EAM (force field) predicts that TiCoPtAl in Pmmm (remark: doubtful: it relaxed to a cell whose proportions differ from the given one's by over 8%) has a VRH shear modulus G of 56.03 GPa, a VRH Young's modulus of 151.6 GPa and a Poisson's ratio from the Hill-averaged bulk and shear moduli of 0.353.
MACE-MPA-0+D3(BJ) (machine-learned potential) gives monoclinic Ga₅AlSb₄As₂ in C2, No. 5 a VRH shear modulus G of 27.94 GPa, a VRH Young's modulus of 72.13 GPa, a highest Γ-point phonon frequency of the simulation cell of 327.0 cm-1, a Ga₅AlSb₆–Ga₅AlAs₆ mixing energy (C222 endmembers as reference) of 14.89 meV atom⁻¹, a Poisson's ratio from the Hill-averaged bulk and shear moduli of 0.291 and a Vickers hardness (empirical model) of 4.219 GPa.
PET-OMat-S+D3(BJ) (machine-learned potential) gives monoclinic Bi₂Sb₂SeTe₅ in Pm, No. 6 a VRH shear modulus G of 18.02 GPa and a VRH Young's modulus of 46.53 GPa.
GFN1-xTB (tight binding) gives trigonal Sn₂CSi₉ in P3, No. 143 a VRH shear modulus G of 43.61 GPa, a VRH Young's modulus of 114.1 GPa, an elastic tensor component C11 of 161.4 GPa, an elastic tensor component C12 of 71.85 GPa, an elastic tensor component C13 of 58.25 GPa and an elastic tensor component C33 of 195.7 GPa.
GGA-PBEsol gives rhombohedral In₂AlGaO₆ in R3, No. 146 a VRH shear modulus G of 82.67 GPa, a VRH Young's modulus of 217.3 GPa, a highest Γ-point phonon frequency of the simulation cell of 645.6 cm-1, an InAlO₃–InGaO₃ mixing energy (R32 endmembers as reference) of -1.161 meV atom⁻¹, a Poisson's ratio from the Hill-averaged bulk and shear moduli of 0.314 and a polycrystalline P-wave velocity of 6.883 km/s.
MACE-MPA-0+D3(BJ) (machine-learned potential) gives rhombohedral Lu₂InSbO₆ in R3, No. 146 a VRH shear modulus G of 35.43 GPa, a VRH Young's modulus of 96.68 GPa, a highest Γ-point phonon frequency of the simulation cell of 610.2 cm-1, a Poisson's ratio from the Hill-averaged bulk and shear moduli of 0.364, a polycrystalline P-wave velocity of 4.472 km/s and a transverse acoustic velocity vT in polycrystalline form of 2.065 km/s.
PET-OMat-S (machine-learned potential) predicts that trigonal IrPd₃ in P3̄m1, No. 164 has a VRH shear modulus G of 61.25 GPa, a VRH Young's modulus of 166.3 GPa, an elastic tensor component C11 of 314.0 GPa, an elastic tensor component C12 of 158.4 GPa, an elastic tensor component C13 of 129.1 GPa and an elastic tensor component C33 of 296.7 GPa.
PET-OMat-S (machine-learned potential) gives trigonal CrPtTe₂ in P3̄m1, No. 164 a VRH shear modulus G of 14.21 GPa, a VRH Young's modulus of 40.21 GPa, an elastic tensor component C11 of 113.7 GPa, an elastic tensor component C12 of 70.35 GPa, an elastic tensor component C13 of 54.70 GPa and an elastic tensor component C33 of 120.2 GPa.
SevenNet-l3i5 (machine-learned potential) predicts that monoclinic SnGeSi₂O₈ in C2, No. 5 has a VRH shear modulus G of 22.26 GPa, a VRH Young's modulus of 43.73 GPa, a highest Γ-point phonon frequency of the simulation cell of 1045 cm-1 and a SnSiO₄–GeSiO₄ mixing energy (C2221 endmembers as reference) of 1.727 meV atom⁻¹.
SevenNet-0 (machine-learned potential) gives MgCdSSe in P3m1 a VRH shear modulus G of 13.54 GPa, a VRH Young's modulus of 36.91 GPa, an elastic tensor component C11 of 60.65 GPa, an elastic tensor component C12 of 36.95 GPa, an elastic tensor component C13 of 32.41 GPa and an elastic tensor component C33 of 79.53 GPa.
MACE-MPA-0 (machine-learned potential) gives tetragonal RbK₂TaO₈ in I4̄, No. 82 a VRH shear modulus G of 12.23 GPa, a VRH Young's modulus of 32.60 GPa, a highest Γ-point phonon frequency of the simulation cell of 838.1 cm-1, a K₃TaO₈–Rb₃TaO₈ mixing energy (I4̄2m endmembers as reference) of 3.207 meV atom⁻¹, a Poisson's ratio from the Hill-averaged bulk and shear moduli of 0.333 and a polycrystalline P-wave velocity of 3.559 km/s.
PET-OMat-S (machine-learned potential) predicts that tetragonal Ru₂GeSi in P4/mmm, No. 123 has a VRH shear modulus G of 95.28 GPa, a VRH Young's modulus of 250.7 GPa, an elastic tensor component C11 of 439.7 GPa, an elastic tensor component C12 of 117.4 GPa, an elastic tensor component C13 of 126.1 GPa and an elastic tensor component C33 of 418.5 GPa.
In experiments on Co (Fm-3m), the Young's modulus is 199.7 GPa (β (fcc), 298 K), the C11 is 225 GPa (298 K), the C12 is 160 GPa (298 K), the C44 is 92 GPa (298 K) and the Poisson's ratio is 0.337 (β (fcc), 298 K). In experiments on Co (P63/mmc), the shear modulus is 75 GPa. MEAM (force field) predicts that face-centered cubic Co has a VRH shear modulus G of 88.35 GPa, a VRH Young's modulus of 230.2 GPa, an elastic tensor component C11 of 279.4 GPa, an elastic tensor component C12 of 152.3 GPa, an elastic tensor component C44 of 110.2 GPa and a Poisson's ratio from the Hill-averaged bulk and shear moduli of 0.303.
PET-OMAD-S (machine-learned potential) gives trigonal MgZnSe₂ in P3m1, No. 156 a VRH shear modulus G of 17.77 GPa, a VRH Young's modulus of 47.97 GPa, an elastic tensor component C11 of 78.66 GPa, an elastic tensor component C12 of 43.48 GPa, an elastic tensor component C13 of 35.55 GPa and an elastic tensor component C33 of 92.53 GPa.
SevenNet-l3i5 (machine-learned potential) predicts that HfZrGe4Si2O16 in C2/m has a VRH shear modulus G of 124.8 GPa, a VRH Young's modulus of 315.6 GPa, a highest Γ-point phonon frequency of the simulation cell of 839.0 cm-1 and a HfGe₂SiO₈–ZrGe₂SiO₈ mixing energy (P2/m endmembers as reference) of 0.491 meV atom⁻¹.
PET-OMAD-S (machine-learned potential) predicts that cubic TeSe₇ in Pm3̄m, No. 221 has a VRH shear modulus G of 15.55 GPa, a VRH Young's modulus of 43.52 GPa, an elastic tensor component C11 of 118.9 GPa, an elastic tensor component C12 of 48.63 GPa, an elastic tensor component C44 of 8.36 GPa and a highest Γ-point phonon frequency of the simulation cell of 193.0 cm-1.